Ag₂As₂La [P3̄m1], on the lattice of Mg2LaAs2 | HSE12 | density of states within about 0.2 eV of the Fermi level: 0.448 states/eV per atom
CaMn₂P₂ [P2₁/m] | MS0 | density of states within about 0.2 eV of the Fermi level: 0.553 states/eV per atom | spin polarisation near the Fermi level: 5.76 % | largest spin moment on one atom: 2.637 μB; vs experiment: CaMn2P2 (P-3m1): ordered moment = 4.2 μB (for Mn, give or take 0.5, at a low temperature, by neutron diffraction, on a single crystal)
PdS₄Si [C2/m] | r²SCAN+D3(BJ) | formation energy: -0.58 eV/atom
thallium hafnium bromide [C2/m] | optB88-vdW (remark: doubtful: it includes the strain energy of another functional's geometry) | formation energy: -1.52 eV/atom
ordered In₀.₇₅Al₀.₂₅Sb₀.₅As₀.₅ [C2], at 2 GPa | HSE06 | lowest optical phonon at the zone centre (negative if imaginary): 49.91 cm⁻¹
IrPTe [P2₁3] | LDA | hole mass (harmonic mean over directions): 0.340 m_e | shear modulus (Hill average): 112.8 GPa | Young's modulus (Hill average): 280.9 GPa | elastic constant C11: 381.8 GPa | elastic constant C12: 84.66 GPa
La₂Rh [R3̄m] | PBEsol (remark: doubtful: it relaxed to a cell whose proportions differ from the given one's by over 8%) | formation energy: -0.49 eV/atom
beta-vanadium pentoxide, +2.4% uniaxial strain along [100] | r²SCAN+D3(BJ) (remark: without LO-TO splitting) | highest zone-center phonon frequency: 1101 cm-1; vs experiment: unstrained V2O5 (P21/m): highest zone-centre phonon = 1017 cm⁻¹ (powder, Raman spectroscopy)
AsNO [Cc], on the lattice of PNO | GW (G0W0@r²SCAN) | calculated smallest direct gap: 5.726 eV
RuCuBi2O6 [R3], at 2 GPa | PET-OMat-S (machine-learned potential) (remark: not the ground state) | volume: 12.8 Å³/atom
F₂SSeZn₂ [P1] | HISS | calculated band gap: 3.55 eV
niobium disilicide [Cmcm], -1.2% biaxial strain in the (001) plane | v2-sregTM | density of states within about 0.2 eV of the Fermi level: 0.415 states/eV per atom
A15 AuV₃, +0.8% biaxial strain in the (110) plane | r²SCAN+SOC | volume: 14.2 Å³/atom; vs experiment: unstrained AuV3 (Pm-3m): volume = 15.57 Å³/atom (diffraction)
NiRu₂Sc₃ [Cmmm] | PBEsol | longitudinal speed of sound in a polycrystal: 5.730 km/s | transverse speed of sound in a polycrystal: 3.022 km/s | elastic Debye temperature: 402.2 K
Heusler AlPd₂Zr [Fm3̄m], +2% biaxial strain in the (001) plane | HSE06 | lowest optical phonon at the zone centre (negative if imaginary): 36.52 cm⁻¹
MnZn3O4 [P-43m] | rigid-ion Morse (force field) | transverse speed of sound in a polycrystal: 2.415 km/s | elastic Debye temperature: 353.5 K
V2Co3Ni [Cmmm] | r²SCAN+rVV10 | volume: 10.8 Å³/atom
Be₂Cd₂HgTe₅ [R3m] | PET-OMat-S+D3(BJ) (machine-learned potential) | bulk modulus: 45 GPa
CaSe₇Y₄ [Cm] | PBEsol | volume: 25.3 Å³/atom
CsScC2S6 [R-3] | PET-OMat-S (machine-learned potential) | elastic constant C44: 4.51 GPa | Poisson's ratio (Hill average): 0.333 | longitudinal speed of sound in a polycrystal: 3.623 km/s | transverse speed of sound in a polycrystal: 1.814 km/s | elastic Debye temperature: 201.7 K
NiRhSi₂ [P4mm] | SevenNet-l3i5 (machine-learned potential) (remark: doubtful: it relaxed to a cell whose proportions differ from the given one's by over 8%) | formation energy: -0.57 eV/atom
Cl₄Cs₂Mg [I4/mmm] | PBEsol+D3(BJ) | volume: 29.2 Å³/atom; vs experiment: Cl4Cs2Mg (Pnma): volume = 34.72 Å³/atom (diffraction)
Co₂Fe [C2/c], +1.2% uniaxial strain along [010] | EAM (force field) | volume: 11.3 Å³/atom
AgScSrTe₃ [Cmcm] | r²SCANh | volume: 29.3 Å³/atom
LiTiPdAl [F-43m] | SCAN | volume: 14.2 Å³/atom
HfCuSn [F-43m] | r2SCAN | electron-phonon coupling constant λ: 0.403 | electrons' mean free path at 300 K: 5.429 nm
CsLaS2 [P63/mmc] | r2SCAN | bulk modulus: 39 GPa
calcium ferrite-type strontium indate, -1.6% biaxial strain in the (001) plane | r2SCAN | energy relative to the unstrained cell: 5.655 meV/atom | mean in-plane stress, positive in tension: -4.371 GPa
AlNb₆Sb [Pm3̄] | r²SCAN+D3(BJ)+SOC | formation energy: -0.30 eV/atom
Al₂NiRh [Fm3̄m] | rSCAN | formation energy: -0.86 eV/atom
InZr₃ [P6₃/mmc] | HSE06 | elastic constant C33: 203.8 GPa | elastic constant C44: 49.32 GPa | Poisson's ratio (Hill average): 0.291 | longitudinal speed of sound in a polycrystal: 4.831 km/s | transverse speed of sound in a polycrystal: 2.621 km/s | elastic Debye temperature: 308.8 K
AgCu₂FrSe₂ [C2/m], +2% biaxial strain in the (010) plane, other dimensions held | PBEsol (remark: without LO-TO splitting) | highest zone-center phonon frequency: 328 cm-1